CaCdZn2O4 (Amm2) | PBEsol (remark: doubtful) | static relative permittivity 9.8
Ba2ZrTiO6 (Fm-3m) | r2SCAN (remark: doubtful: two programs disagree under PBEsol) | static relative permittivity 126.0
YSi2TaO8 (I-4) | PBEsol | static relative permittivity 16.2
ScGa2N3 (Cmc21) | PBEsol | static relative permittivity 12.1
Al6Sb5P (Cm) | PBE (remark: doubtful) | static relative permittivity 13.2
GeO2 (I41/amd) | PBEsol | static relative permittivity 11.5 [experiment: GeO2 (P42/mnm): static permittivity 14.5 (single crystal, in the basal plane, infrared reflectance)]
NaInF4 (R-3m) | PBE | static relative permittivity 9.5
CuAlNCl (P3m1) | PBE | static relative permittivity 12.6
zinc-blende ZnSe (F-43m) | LDA (remark: doubtful) | static relative permittivity 10.1 [experiment: static permittivity 9.12 (cubic, single crystal, 298 K, constant stress)]
WSO6 (R-3) | PBE | static relative permittivity 128.3
CdZnSn2O6 (R3) | PBE (remark: doubtful) | static relative permittivity 15.4
Cs2KScH6 (Fm-3m) | PBE | static relative permittivity 10.7
MgAl2S4 (Fd-3m) | PBE | static relative permittivity 10.7
KNaAl2Te4 (I422) | PBEsol | static relative permittivity 15.6
defect chalcopyrite ZnGa2Se4 (I-4) | PBE | static relative permittivity 11.1
Cd2HfZrO6 (R3) | PBE | static relative permittivity 23.1
rhombohedral LiNbO3 (R3c) | PBEsol | static relative permittivity 38.6 [experiment: static permittivity 28 (single crystal, along polar axis)]
ScBiAl2O6 (R3) | PBE | static relative permittivity 28.6
Zn2SeS (P-4m2) | PBEsol | static relative permittivity 9.7
HfGeO4 (P21/c) | PBEsol | static relative permittivity 27.8
ScGaN2 (R-3m) | PBE | static relative permittivity 52.9
Zn4Se3S (P-43m) | LDA | static relative permittivity 9.8
Cu3AgI4 (P-43m) | PBEsol (remark: doubtful) | static relative permittivity 7.7
ZrTe2O8 (P-3m1) | PBE+D3(BJ) | static relative permittivity 14.4
HfZr3O8 (Amm2) | PBEsol | static relative permittivity 52.0
Ga3BAs4 (P-43m) | PBE (remark: doubtful) | static relative permittivity 18.0
A-type Y2O3 (P-3m1) | r2SCAN | static relative permittivity 18.8 [experiment: Y2O3 (Ia-3): static permittivity 15 (approximate value)]
AlBN2 (R3m) | PBEsol | static relative permittivity 10.1
Be3Te2S (Cc) | PBEsol | static relative permittivity 8.6
Sc2In2AlN5 (R3m) | PBEsol | static relative permittivity 37.5
Li3AlGa2O6 (C2/m) | PBEsol | static relative permittivity 37.0
In3Al2GaN6 (P31m) | PBEsol (remark: doubtful) | static relative permittivity 11.5